Zr2BTe (space group R-3m)
functional: SOGGA
volume: 19 Å³ per atom

CdCN2 (space group R-3m)
functional: r2SCAN meta-GGA
volume: 13 Å³ per atom
experiment: volume = 13.10 Å³/atom (diffraction)